According to r²SCAN, TiGe2O6 [#58] has a shear modulus of 138 GPa and an elastic modulus (E) of 349 GPa.

At the HSE level, RbTa2SbO8 [P2/c] shows a theoretical E_g (direct) of 4.30 eV.

At the r²SCAN level, TiTaRu2 [#225] shows an E_f of -0.61 eV/atom.

At the HSE level, chalcopyrite AgAlSe2 [#122] shows a theoretical E_g (direct) of 2.35 eV. As measured, it has a band gap of 2.55 eV.

At the r²SCAN level, ZrCoNi4 [#216] shows an E_f of -0.28 eV/atom.

At the HSE level, W2MoCl6 [#64] shows a theoretical E_g of 3.82 eV.

At the r²SCAN level, the (012) surface of BaTbCuTeS2 [Pnma] shows a surface energy of 0.52 J m⁻².

According to r²SCAN, BaSr2Sc6Zr6Sb6S3 [#59] has an E_f of -1.22 eV/atom.

According to r2SCAN+rVV10, LiGaSe2 [P3m1] has a cell volume per atom of 22.7 Å3/atom. In the lab, LiGaSe2 (Pna21) shows a volume of 22.98 Å³/atom (diffraction).

At the r2SCAN+rVV10 level, In2Se2S [#160] shows a cell volume per atom of 26.5 Å3/atom.

At the r²SCAN level, the (210) surface of Ni4GeAs [P21/m] (no spin) shows a surface energy of 1.07 J m⁻².

According to r²SCAN, K2MgAu9 [#187] has a mass density of 12.11 g/cc, an energy above the convex hull of competing phases of 31 meV/atom, an atomization energy per atom of 3.15 eV/atom and a density of states at the Fermi level of 0.28 per eV per atom.

At the r2SCAN+D4 level, HfH2TeO6 [P1] shows an E_f of -1.85 eV/atom.

According to the study of a defect (r2SCAN+rVV10, against HSE06's band edges, with one trapped carrier's self-interaction removed), the P_S defect in Li2ZnGaAlS5 [#5] has a ΔH_f of the defect at E_F = E_VBM + E_g/2 in its most favorable growth limit of 0.64 eV.

At the r²SCAN level, the LaBS3(1 0 0) surface [#33] shows a surface energy of 0.37 J m⁻².

According to the study of adsorption in HSE06+D4 (starting from r2SCAN+rVV10's structures), the Li3IrPd4Cd4In4(1 1 0) surface [#225] has a carbon adsorption energy E_ads at the HSE06-D4 level of 2.80 eV.

At the r²SCAN level, La5Tl3 [#140] shows an E_f of -0.48 eV/atom.

According to r2SCAN+U, KBaPbF5 [#156] has an E_f of -3.23 eV/atom.

At the r2SCAN+rVV10 level, Ba6AgS5 [P-3m1] shows a shear modulus of 19 GPa and an elastic modulus (E) of 49 GPa.

According to r²SCAN, Ba5Sn2O9 [#12] has a magnetic moment of 0.00 μB/atom.

According to r²SCAN, the Li2B6O9F2(0 1 0) surface [#9] has a surface energy of 1.22 J m⁻².

At the r2SCAN+rVV10 level, the Mo3Ga3Si2As(2 0 -1) surface [#5] shows a surface energy of 1.95 J m⁻².

At the r2SCAN+rVV10 level, Sc5BiSb4 [P63/mmc] shows an E_f of -1.08 eV/atom.

According to r2SCAN+rVV10, scheelite-type HfGeO4 has a cell volume per atom of 10.3 Å3/atom. Measurements on it find a volume of 10.34 Å³/atom (diffraction).

According to r²SCAN, Sr3N2H4 [#12] has an E_f of -0.72 eV/atom.

According to DD-r2SCANH with spin-orbit coupling, spinel Na2WO4 has an excess of the smallest direct bandgap over the fundamental bandgap at the DD-r2SCANH level of 0.00 eV.

At the r²SCAN level, the Ti16Ru15Cu(3 1 1) surface [#225] shows a surface energy of 2.95 J m⁻².

According to r²SCAN, LiSr2Zn2GaN4 [#4] has a magnetic moment of 0.00 μB/atom.

At the r²SCAN level, Y2NiRhAs2 [#59] shows a mass density of 7.14 g/cc, an atomization energy per atom of 5.20 eV/atom and a density of states at the Fermi level of 0.334 per eV per atom.

At the r²SCAN level, the H_i defect in Tb6ScMg22 [#160] (remark: 4f moments left out) shows an E_b of one added H atom of 1.23 eV, a partial atomic volume of a single added H atom of -0.1 Å3 and a change in total magnetization of the cell upon insertion of one H atom of 0.00 μ_B.

At the r²SCAN level, LuScO2 [#166] shows a mass density of 6.60 g/cc, an energy above the convex hull of competing phases of 79 meV/atom, an atomization energy per atom of 6.65 eV/atom and a density of states at the Fermi level of 0.18 per eV per atom.

According to GGA-PBEsol, cubic RbTaO3 has a mass density of 8.02 g/cc and an energy above the convex hull of competing phases of 12 meV/atom.